Crystal	Space group	System	Method	Remark	Result	lab value
InNa3Cl6	R-3	point defect Te_Cl, 1/18 substitution	DFT-PBEsol	-	energy of substitution 3.2 eV	-
MnIr2Te6	-	(010)-oriented film, about 8 Å thick, orientation given in the ordered crystal's axes, with rhodium in place of the outermost iridium	DFT (LDA)	-	N(E) within ~0.2 eV of EF 0.621 states/eV per atom; spin polarisation in the vicinity of the Fermi level -5.47 %; largest on-site spin moment 3.125 μ_B	-
sodium orthogermanate (Na4GeO4)	P-1	-	DFT-r2SCAN	-	unit cell dimension a 5.664 Å; lattice parameter b 5.673 Å; lattice parameter c 8.563 Å	a = 5.688, b = 5.701, c = 8.583 Å (single crystal, single-crystal X-ray diffraction, on the paper's own axes)
Zn3Ti3N	Fd-3m	vanadium substituting for Ti, 1/12 substitution	r²SCAN+SOC	-	N(E) within ~0.4 eV of EF 0.647 states/eV per atom	-
Ir2Rh	P4/mmm	neutral Ir vacancy (next to 12 Ir), 54-atom cell	DFT-r2SCAN	-	mean outward displacement of first-shell atoms from the defect site -0.045 Å; maximum atomic displacement in the host lattice 0.057 Å	-
Pd6PtCr	P4/mmm	point defect V_Pd[0] (site 1 of 2), 32-atom supercell	DFT-r2SCAN	-	mean outward displacement of first-shell atoms from the defect site -0.055 Å; maximum atomic displacement in the host lattice 0.065 Å	-
Sn3Cu3ZnSiP8	C2	-	PET-MAD-S 1.6 (machine-learned potential)	-	B0 76 GPa	-
Rb2PoBr6(111) slab	Fm-3m	18.7 Å slab	DFT-PBEsol	-	surface formation energy 0.0 J/m^2	-
PtSnHfSe6	Cm	-	rVV10	-	formation enthalpy -0.6 eV/atom	-
YWN2	Pnma	C substituting for N (next to 3 W and 3 Y), 1 in 16	DFT-HSE06	-	energy of substitution 1.9 eV	-
AuCsTeSe2(001) slab	C2/c	14.5 Å slab	DFT-HSE06	-	VBM depth below vacuum 5.2 eV	-
Sc3GeS2	Immm	(001) surface, 5.6 Å film	PET-OMat-S (machine-learned potential)	-	surface formation energy 1.0 J/m^2	-
aluminium antimonide (AlSb)	P42/mnm	-	DD-RSH-CAM	-	calculated largest energy gap near the Fermi level 1.395 eV; calculated energy of the lowest unoccupied state relative to the highest occupied state 1.395 eV	AlSb (phase not stated): band gap = 1.6 eV (indirect, approximate absorption edge, optical absorption)
TiAg2K2S4	C222	point defect Ag_Ti[0], relative to the pure elements, supercell of 36 atoms	DFT-PBEsol	-	formation energy 6.5 eV	-
Ge2STe	R3m	neutral Te-on-Ge antisite (6-fold site), 28-atom cell, from the pure elements	DFT-PBEsol	doubtful	formation energy 1.4 eV	-
Cu3Ge	Pm-3m	(311) surface, 11.0 Å film	r²SCAN+SOC	doubtful: it includes the strain energy of another functional's geometry	surface formation energy 1.3 J/m^2	-